According to MACE-MPA-0 (machine-learned potential), ordered CoGe0.25Si0.75 [R3] (-2.4% equibiaxial strain in (10-10)) has an energy difference ΔE with respect to the unstrained lattice of 18.45 meV atom⁻¹ and a mean biaxial stress (tension positive) of -11.43 GPa.

According to SevenNet-l3i5 (machine-learned potential), ordered Hf0.5Zr0.5N [C2/m] has an energy relative to the C2/m ordering of -3.647 meV atom⁻¹.

At the PET-OMAD-S (machine-learned potential) level, Pb3Ge2Sn [P3m1] shows a lowest zone-center optical phonon frequency (negative if imaginary) of 16.34 cm-1.

According to SCAN, CrO [P42/mmc] has a CBM effective mass of 0.86 m0.

According to Stillinger-Weber (force field), CdHgZnTe3 [P3m1] has a K_0 of 47 GPa.

At the PBEsol level, BaTiO3 [Pm-3m] (on the lattice of SrTiO3) (remark: doubtful) shows a lowest zone-center optical phonon frequency (negative if imaginary) of 97.01 cm-1.

At the rVV10 level, ordered GaTe0.25Se0.25S0.5 [P3m1] (+1.5% equibiaxial strain in (0001)) shows a strain along the (0001) plane normal of -1.110 %.

As measured, RuTe2 (Pa-3) has a formation enthalpy of -121.1 kJ/mol (powder, 298.15 K, Knudsen effusion mass spectrometry at 860-1030 K). At the SCAN level, marcasite-type RuTe2 [Pnnm] (remark: doubtful: it includes the strain energy of another functional's geometry) shows a ΔH_f of -0.41 eV/atom.

According to PW91, TlGaSeTe [Fmmm] (ε_[100] = -1.6%, uniaxial) has a calculated min. direct gap of 0.310 eV.

At the PBEsol level, MoAl2 [Fm-3m] (remark: without LO-TO splitting) shows a highest Γ-point phonon frequency of 283 cm-1.

According to PBEsol, a 2D form of VSe2 (uniaxially strained by +3% along a shortest lattice vector) has a workfunction of 5.11 eV.

According to BLYP+U, MnBiS2Cl [C2/m] (+2% equibiaxial strain in (001)) has a CBM effective mass of 0.43 m0.

According to PBE, PtSi [P4/nmm] has a density of states N(E) averaged over approximately E_F ± 0.2 eV of 0.147 states/eV per atom.

Experiment gives In0.5Al0.5P (alloy, F-43m) a smallest direct gap of 2.61 eV (film, 6e+17 carriers per cm³, p-type cladding layer in laser structure, photoreflectance). At the mBJ level, ordered In0.5Al0.5P [Cm] shows a calculated min. direct gap of 2.384 eV.

According to PBE, HfMo2N3 [C2/m] has a density of states N(E) averaged over approximately E_F ± 0.4 eV of 0.343 states/eV per atom.

According to PBE+D3, Li2PbAl [P4/mmm] (remark: doubtful: the k-mesh, or the interpolation on it, may be too coarse) has a density of states N(E) averaged over approximately E_F ± 0.2 eV of 0.279 states/eV per atom and an average Fermi velocity of 9.120 10⁵ m/s.

At the PET-OMat-S (machine-learned potential) level, ZrVMo2 [P2/m] shows a volume of 16.6 Å³/atom.

According to r²SCAN, GeSi5 [P3m1] has an arithmetic mean of the Voigt and Reuss shear moduli of 67.66 GPa, a Young's modulus (Voigt–Reuss–Hill average) of 163.5 GPa, an elastic stiffness c11 of 191.8 GPa, an elastic stiffness c12 of 49.22 GPa and an elastic stiffness c13 of 39.20 GPa.

According to WC, Li6CoMnN4 [I222] (-0.75% biaxial strain in the (001) plane) (remark: doubtful) has a volume of 8.7 Å³/atom.

At the WC level, TaWNbP3 [P3m1] shows a density of states N(E) averaged over approximately E_F ± 0.2 eV of 0.352 states/eV per atom.

According to MACE-MPA-0 (machine-learned potential), PtCu2 [I4/mmm] (remark: doubtful: it relaxed to a cell whose proportions differ from the given one's by over 8%) has a ΔH_f of -0.11 eV/atom.

At the WC+SOC level, SnSi2CGe2 [P3m1] (pressure: 15 GPa) shows a density of states N(E) averaged over approximately E_F ± 0.4 eV of 0.165 states/eV per atom.

At the PBEsol level, WMoO6 [P4/mmm] shows a unit cell dimension a of 3.798 angstrom, a lattice parameter c of 7.596 angstrom, a ρ_calc of 5.695 g/cm³ and an average nearest-neighbor distance ⟨d_NN⟩ of 1.897 angstrom.

At the r²SCAN+rVV10 level, Cu3Au-type HfIr3 shows a density of states N(E) averaged over approximately E_F ± 0.2 eV of 0.636 states/eV per atom, an average Fermi velocity of 5.177 10⁵ m/s, an arithmetic mean of the Voigt and Reuss shear moduli of 174.6 GPa, a Young's modulus (Voigt–Reuss–Hill average) of 440.9 GPa, an elastic stiffness c11 of 462.0 GPa and an elastic stiffness c12 of 234.1 GPa.